Calculated properties

Ni3HgO4 in Pm-3n | PET-OMat-S (machine-learned potential) | V/N 11 Å^3/atom
InBAsSb in R3m, no. 160 | PET-MAD-S 1.6 (machine-learned potential) (remark: doubtful: it relaxed to a cell whose proportions differ from the given one's by over 8%) | V/N 22 Å^3/atom
Li4NH in I41/a, no. 88 | GGA-PBE | V/N 10 Å^3/atom [measured: volume = 9.79 Å³/atom (293 K, diffraction)]
TaRu2 in Fd-3m, no. 227 | SevenNet-0 (machine-learned potential) | V/N 16 Å^3/atom
AlB2-type TiB2, -1% biaxial strain parallel to (11-20) | r²SCAN | V/N 8 Å^3/atom [measured: unstrained TiB2 (P6/mmm): volume = 8.59 Å³/atom (diffraction)]
MnZnS2 in Cm, no. 8, +0.5% biaxial strain parallel to (001) | GGA-PBE | V/N 21 Å^3/atom
BaMn2Bi2 in I4/mmm, no. 139, +3.6% biaxial strain parallel to (100) | GGA-PBEsol | V/N 29 Å^3/atom
CrCoAs in P-62m, no. 189 | SevenNet-0 (machine-learned potential) (remark: not the ground state) | V/N 13 Å^3/atom
Ti4C3 in R-3m, no. 166, -1.5% biaxial strain parallel to (10-10) | GFN1-xTB (tight binding) (remark: doubtful: it relaxed to a cell whose proportions differ from the given one's by over 8%) | V/N 12 Å^3/atom
ordered Ga0.5Al0.125In0.375Sb in R3m, no. 160 | MACE-MPA-0 (machine-learned potential) | V/N 32 Å^3/atom
Ti3VO8 in Immm, no. 71, uniaxial [010] strain of -0.5% | GGA-PBE | V/N 10 Å^3/atom
ordered Sn0.25Si1.25Ge0.5C in Cm, no. 8, +2.25% biaxial strain parallel to (010) | GGA-PBEsol | V/N 15 Å^3/atom